Q: What does DFT (PBE) give for CaGa3Si (space group I4mm)?
A: The atomic volume is 20 Å3/atom.

Task: estimate the DFT-LDA result for a neutral Sb_In center in InAl2Sb3 (space group P3m1) (supercell of 24 atoms).
Answer: average nearest-neighbor outward relaxation at the defect site 0.156 Å and largest host-atom relaxation distance 0.305 Å

Task: estimate the DFT (r2SCAN) result for tetragonal CsReO4(001) surface (space group I41/amd) (t_film = 7.3 Å).
Answer: E_vac − E_CBM 3.0 eV

Q: What does DFT (PBEsol) give for Ir4Mn3Al (space group Im-3m)?
A: The lattice parameter a is 5.993 Å.

Q: What does DFT (PBEsol) give for RuIr(11-20) surface (space group P-6m2) (t_film = 5.4 Å)?
A: The surface energy σ is 3.7 J/m2.

Q: What does PET-OMat-S (machine-learned potential) give for the (100) surface of marcasite-type RuSb2 (space group Pnnm) (9.0 Å film)?
A: The surface energy σ is 1.5 J/m2.

Task: estimate the PW91 result for BaCdOSe (space group Pm).
Answer: electron effective mass m* 0.26 m_0

Q: What does vdW-DF-cx give for a nanosheet of WMoSTe3 (space group Cm) (2 monolayers) (remark: doubtful)?
A: The valence band maximum below the vacuum level is 5.2 eV.

Task: estimate the PET-MAD-S 1.6 (machine-learned potential) result for a (001) slab of galena (PbS) (t_film = 8.9 Å).
Answer: surface energy σ 0.3 J/m2

Q: What does PET-OMAD-S (machine-learned potential) give for PdAuCu2Sn2 (space group I4mm)?
A: The C44 is 32.53 GPa.

Q: What does SevenNet-0 (machine-learned potential) give for MgZnNF (space group P-6m2)?
A: The atomic volume is 12 Å3/atom.

Task: estimate the DFT (PBE) result for C49 HfSi2(001) surface (t_film = 9.1 Å) (remark: doubtful: it includes the strain energy of another functional's geometry).
Answer: surface energy σ 1.5 J/m2

Task: estimate the MACE-MPA-0 (machine-learned potential) result for LiBaGaP2(100) surface (space group I-4m2) (t_film = 7.9 Å).
Answer: surface energy σ 0.6 J/m2

Task: estimate the PET-OMat-S (machine-learned potential) result for TiCo7Al6 (space group P4/mmm).
Answer: G_H 85.64 GPa, isotropic Young's modulus in the Voigt–Reuss–Hill (VRH) scheme 220.5 GPa, C11 233.2 GPa, C12 137.7 GPa, C13 141.9 GPa and C33 245.8 GPa

Task: estimate the DFT (r2SCAN) result for Si3CSn2(100) surface (space group Imm2) (t_film = 11.2 Å).
Answer: calculated band gap 0.2 eV

Task: estimate the DFT-LDA result for B20 MnGe(001) surface (t_film = 4.6 Å).
Answer: near-Fermi-level density of states (DOS, window half-width ≈ 0.2 eV) 0.717 states/eV per atom, spin polarisation in the vicinity of the Fermi level -16.38 % and largest single-site spin moment (m_max) 2.453 μ_B

Task: estimate the DFT (PBEsol) result for VGeO4 (space group Cmmm).
Answer: net spin moment 0.2 μ_B/atom

Task: estimate the SevenNet-0 (machine-learned potential) result for BaPd2SbBi(010) surface (space group Pmm2) (t_film = 7.3 Å).
Answer: surface energy σ 0.4 J/m2

Task: estimate the PBE+D3(BJ) result for a nanosheet of Ti2CO2 (space group I-4m2) (2 monolayers) (remark: doubtful).
Answer: hole eff. mass (directional harmonic avg.) 2.850 m_0

Task: estimate the rev-vdW-DF2 result for a sheet of FeCl2 (space group R-3m) (1 layer).
Answer: average nearest-neighbor distance 2.450 Å, thickness between the outermost atoms 2.825 Å and lattice parameter a 3.467 Å

Q: What does DFT-LDA give for a neutral Zr_Mo center in ZrMoSe4 (space group P-6m2) (24-atom supercell, referenced to the pure elements) (remark: doubtful: it includes the strain energy of another functional's geometry)?
A: The formation energy is -1.8 eV.

Task: estimate the DFT (PBEsol) result for MnPd2Li (space group Fm-3m).
Answer: near-Fermi-level density of states (DOS, window half-width ≈ 0.4 eV) 0.329 states/eV per atom, spin polarisation in the vicinity of the Fermi level -8.05 % and largest single-site spin moment (m_max) 3.787 μ_B

Q: What does r2SCAN+rVV10 give for PbTe (space group Fm-3m)?
A: The atomic volume is 34 Å3/atom.
In experiments on it, the volume is 33.61 Å³/atom (298 K, diffraction).

Task: estimate the DFT-LDA result for Ge3Si(10-10) surface (space group P63mc) (H-passivated thin film, t = 10.4 Å).
Answer: E_vac − E_CBM 3.9 eV